CsGeBr₂I (space group Amm2) by r2SCAN -> calculated band gap 1.0 eV
ZnGeN₂ (space group P2₁/c) by PBE -> calculated band gap 1.5 eV; vs experiment: ZnGeN2 (orthorhombic, Pna21): band gap 3.3 eV (direct)
Fe₂Th (space group Fd3̄m), under 12 GPa by LDA -> calculated band gap 0.0 eV
PbZrSe3 (space group R3m) by rev-vdW-DF2 -> calculated band gap 0.0 eV
Lu2YSc3O9 (space group P3m1), -3% biaxial strain in the (0001) plane by HSE06 -> calculated band gap 5.3 eV
Au4Pb2P3Sb (space group Cm), -2% uniaxial strain along [100] by PBEsol -> calculated band gap 0.0 eV
CdCl2-type CoCl₂ by HSE06 -> calculated band gap 4.0 eV; vs experiment: optical gap 3.35 eV (single crystal, charge-transfer absorption edge)
rutile TiO2 (space group P42/mnm), +1.5% biaxial strain in the (110) plane by GFN1-xTB (tight binding) -> calculated band gap 1.5 eV; vs experiment: unstrained TiO2 (rutile, P42/mnm): band gap 3.0 eV (bulk)
AsCl₃ (space group P2₁2₁2₁), -3% axial strain along [001] at fixed cross-section by HSE06@PBE -> calculated band gap 4.8 eV
GaBP₂ (space group P4̄m2) by PBEsol -> calculated band gap 0.2 eV
ordered Ga₀.₅Al₀.₅P₀.₅As₀.₅ (space group R3m), (112̄0) biaxial strain, ε = +1% by LDA (VWN) -> calculated band gap 1.0 eV
Zn2SSe (space group P-4m2) by PBE+D3(BJ) -> calculated band gap 1.6 eV
ZrSiS (space group P4/nmm) by optB88-vdW -> calculated band gap 0.0 eV; vs experiment: band gap 0 eV (tetragonal layered, metallic, no gap)
ZrSiSe₄ (space group Cmmm) by r2SCAN+rVV10 -> calculated band gap 0.0 eV
B2 TlCa by SCAN -> calculated band gap 0.0 eV
VPt2Si3 (space group Pmc21), +2.4% biaxial strain in the (001) plane by TPSS -> calculated band gap 0.0 eV
ordered Mg₀.₇₅Hg₀.₂₅S (space group P3m1), in the Cd₃HgS₄ lattice by PBE -> calculated band gap 1.2 eV
SnF2Br2 (space group Cmmm), -2.4% biaxial strain in the (010) plane by r2SCAN+D3(BJ) -> calculated band gap 1.8 eV
In3P2As (space group I-4m2) by GW (G₀W₀@PBE) -> calculated band gap 0.8 eV
Hf₂SnSrO₆ (space group P4/mmm) by LDA -> calculated band gap 3.0 eV
Ga2AlAs3 (space group Imm2), -1.6% uniaxial strain along [010] by PBEsol+D3(BJ) -> calculated band gap 1.0 eV
PbLi₃ (space group Fm3̄m), in the Li₃Au lattice by PBEsol -> calculated band gap 0.0 eV
zircon-type ZrSiO₄, (001) biaxial strain, ε = -1.5% by HSE06@PBE -> calculated band gap 7.0 eV; vs experiment: unstrained ZrSiO4 (body-centred tetragonal, I41/amd): band gap 6.5 eV (approximate experimental value)
Nb5N6 (space group P63/mcm), +3% biaxial strain in the (11-20) plane, other dimensions held by LDA -> calculated band gap 0.0 eV
PtNi₃ (space group Pm3̄m), in the Ni₃Fe lattice by PBEsol -> calculated band gap 0.0 eV
Al₂GaBN₄ (space group Cm) by PBE0@PBE -> calculated band gap 5.0 eV
Cd5HgS5Se (space group P31m) by PBE0 -> calculated band gap 2.5 eV
Sn₃SSe₂ (space group P3̄m1) by SCAN -> calculated band gap 0.0 eV
SnMgO₂ (space group P4mm), under 4 GPa by LDA -> calculated band gap 0.9 eV
SnO₂ (space group P4₂/nmc) by HSE06 -> calculated band gap 2.4 eV; vs experiment: SnO2 (phase not stated): band gap 3.5 eV (before swift heavy ion irradiation)
Au₄Cr (space group I4/m), ferromagnetic (001) planes stacked antiferromagnetically by PBE -> calculated band gap 0.0 eV
InBSb₂ (space group P3m1), (112̄0) biaxial strain, ε = +0.8% by PBE+D3(BJ) -> calculated band gap 0.0 eV